Formula, Symmetry, System, Functional, Remark, Result, observed
monoclinic ZnMgCl4, "C2/m, monoclinic", (100) in-plane biaxial strain of +0.8%, MACE-MPA-0+D3(BJ) (machine-learned potential), -, lowest Γ-point phonon frequency excluding acoustic modes (imaginary reported as negative) 88.66 1/cm, -
monoclinic TiCaSiO5, "C2/c, monoclinic", -, PBE0, -, calculated band gap 5.43 eV, -
orthorhombic Cs2Te, "Fdd2, orthorhombic", -, DFT-LDA, -, E_form -1.15 eV atom⁻¹, "Cs2Te (Pnma): formation enthalpy = -363 kJ/mol (at 298.15 K, by solution calorimetry)"
orthorhombic Fe6CoMn, "Pmm2, orthorhombic", -, DFT (PBE), -, DOS near E_F (about ±0.2 eV) 1.277 states/eV per atom, -
cubic CsPbBr3, Pm-3m, -, revTPSS, -, ν_H 0.311; longitudinal sound velocity v_l (polycrystalline) 2.626 km/s; transverse sound velocity v_t of the polycrystalline aggregate 1.374 km/s; Debye temperature derived from elastic moduli 131.4 K, -
wurtzite SiGe, P63mc, -2.25% uniaxial strain along [1-100], DFT (PBEsol), -, atomic volume 20.9 Å3/atom, -
rhombohedral In2Sc2YN5, "R-3m, rhombohedral", -, r2SCAN meta-GGA, -, calculated band gap 1.12 eV, -
monoclinic In4BP5, "Cm, monoclinic", (001) in-plane biaxial strain of -2%, DFT (PBE), -, electron effective mass 0.32 m₀, -
CuPt-ordered AlGaAs2, -, (0001) in-plane biaxial strain of +2%, DFT (PBE), -, calculated band gap 0.30 eV, -
hexagonal Ga2SbBN4, "P-6m2, hexagonal", -, rev-vdW-DF2, -, atomic volume 14.8 Å3/atom, -
rhombohedral HfSnO3, "R-3, rhombohedral", (0001) in-plane biaxial strain of -3%, rev-vdW-DF2, -, ε_zz (z normal to the (0001) plane) 3.442 %, -
tetragonal NbTaK2O6, "P4/mmm, tetragonal", [001]–[100] shear strain: +1.8%, PBEsol0, -, calculated band gap 3.57 eV, unstrained KTa0.5Nb0.5O3 (alloy): band gap = 3.6 eV
B3 AgBr, -, -, PBE+D3(BJ), -, atomic volume 30.1 Å3/atom, AgBr (Fm-3m): volume = 24.04 Å³/atom (diffraction)
P2SeS2, -, sheet, HSE06 hybrid DFT, -, ionisation energy 6.54 eV, -
TiSnS4, -, sheet, DFT (PBEsol), -, work function φ 6.37 eV, -
orthorhombic PbGe7, "Amm2, orthorhombic", -, r2SCAN meta-GGA, -, calculated band gap 0.00 eV, -
monoclinic Pt4Ni4Ge3V5, "Pm, monoclinic", -, RPBE, doubtful: it includes the strain energy of another functional's geometry, E_form -0.26 eV atom⁻¹, -
tetragonal CoTi, "P4/mmm, tetragonal", at 9 GPa, DFT (PBEsol), doubtful, maximum local spin moment 0.448 μB, -
cubic ZnCuZr6, "Pm-3, cubic", -, SevenNet-0 (machine-learned potential), -, compression modulus 93 GPa, -
In3GaP3As, Pmm2, on the lattice of In3GaP3Sb, DFT (PBEsol), -, "mean nearest-neighbour distance 2.517 Å; ⟨d_NN⟩ (As site, 4-fold coordination) 2.643 Å", -
orthorhombic TiHf2SiO8, "Cmm2, orthorhombic", -, DFT (PBEsol), -, "calculated density 7.282 g/cm^3; mean nearest-neighbour distance 1.891 Å; a 6.479 Å; b 6.531 Å; length of lattice vector c 6.046 Å; ⟨d_NN⟩ (Hf site, 6-fold coordination) 2.062 Å", -
Ge5C3, Cm, -1.5% biaxial strain in the (001) plane, GFN1-xTB (tight binding), -, atomic volume 15.3 Å3/atom, -
orthorhombic ZrO2, "Pca21, orthorhombic", -, RPBE, doubtful: it includes the strain energy of another functional's geometry, E_form -3.19 eV atom⁻¹, "ZrO2 (baddeleyite, P21/c): formation enthalpy = -1100.6 kJ/mol"
W3MoSe8, Imm2, "+3% uniaxial strain along [001], other dimensions held", rVV10, -, electron effective mass 0.69 m₀, -